DFT results

In the lab, NbTe2 (C2/m) shows a volume of 26.20 Å³/atom (diffraction). Within r²SCAN+rVV10, 1T-niobium(IV) telluride (without spin polarization) is found to have a volume of 27.1 Å³ per atom.

Sb₁₆Te₃ (space group R-3m) was studied in r²SCAN+rVV10, where its energy of formation equals -0.03 eV per atom.

LiInSi2O6 (space group C2/c) was studied in derived from HSE06, and from the study of self-trapping (r²SCAN, with the carrier's self-interaction removed), with any spin-orbit correction, where its calculated band gap, with any spin-orbit shift, less the depth of the self-trapped hole's level equals 3.30 eV.

Interstitial F in Zr6As2O (space group C2/m) was studied in r²SCAN, where its binding energy of one added F atom equals 3.73 eV, its volume that one added F atom takes up equals 3.0 Å³ and its change of the cell's net moment with one F atom added equals 0.00 μB.

Within r²SCAN, C₃Sn₂Zr₅ (space group R-3m) is found to have a volume of 17.1 Å³ per atom.

A (10-10)-oriented surface of B₂MgNi₃ (space group P6₄22) was studied in r²SCAN, where its adsorption energy of whole H2S in r2SCAN equals -1.19 eV.

A (100)-oriented surface of calcium tellurite (space group P2₁) was studied in r²SCAN, where its surface energy equals 0.25 J/m².

Within HSE, AuP₂ (space group P2₁/c) is found to have a calculated band gap of 0.52 eV.

Within r²SCAN, B₂InIr₂ (space group I4/mmm) is found to have an energy of formation of -0.24 eV per atom.

F at an interstitial site in SbSc₂Sn (space group Cmcm) was studied in r²SCAN, where its binding energy of one added F atom equals 3.19 eV, its volume that one added F atom takes up equals 11.6 Å³ and its change of the cell's net moment with one F atom added equals 0.00 μB.

Within r²SCAN, Na₂O₈Se₂Sn (space group R-3m) is found to have a depth of the self-trapped electron's level of 3.55 eV and an electron self-trapping energy of 1.70 eV.

C-type lutetium disilicate was studied in an estimate of Ce³⁺'s light (r²SCAN+U ΔSCF and a learned potential's force constants), where its estimated Stokes shift of Ce³⁺ equals 0.17 eV and its estimated width of each of Ce³⁺'s two emission bands at 300 K equals 176 meV.

Within RPBE, a (100)-oriented surface of rocksalt zirconium(IV) carbide (space group Fm-3m) (slab: large) is found to have an adsorption energy of OH by RPBE of 0.15 eV, an adsorption energy of F by RPBE of -0.60 eV and an adsorption energy of OH less that of F by RPBE of 0.75 eV.

Within r²SCAN+rVV10, MAX-phase CGaTa₂ is found to have an energy of formation of -0.60 eV per atom.

Hg₄In₂MgTe₈ (space group I-4m2) was studied in r²SCAN+rVV10, where its bulk modulus equals 34 GPa.

Au₃Rh₃Sc₂ (space group P4mm) was studied in r²SCAN, where its volume equals 16.2 Å³ per atom.

ordered Cd₀.₅Zn₀.₅Se (space group P-4m2) was studied in r²SCAN, where its bulk modulus equals 58 GPa.

Within r²SCAN, a (10-12)-oriented surface of Ga₂MoTi₃ (space group P-3m1) is found to have a surface energy of 2.42 J/m².

Within r²SCAN, the (130) surface of Sc2ZrO (space group Cmmm) is found to have a work function of 3.90 eV.

A (10-10)-oriented surface of LaO₁₁Ta₃Zr (space group P6₃22) was studied in r²SCAN+rVV10, where its semilocal ionisation energy equals 7.83 eV and its semilocal electron affinity equals 3.60 eV.

Ca2Mg2P3 (space group C2/m) was studied in r²SCAN, where its energy of formation equals -1.14 eV per atom.

Within r²SCAN, ordered Hg₀.₅Zn₀.₅S (space group I-42d) is found to have a bulk modulus of 68 GPa.

Within HSE06+D3, Ga3(NO2)4(NO3)16As (space group I-4) is found to have a net moment of 0.00 μB per atom.

Li₂Nb₃O₁₀Sr₂ (space group I4/mmm) was studied in r²SCAN, where its bulk modulus equals 123 GPa.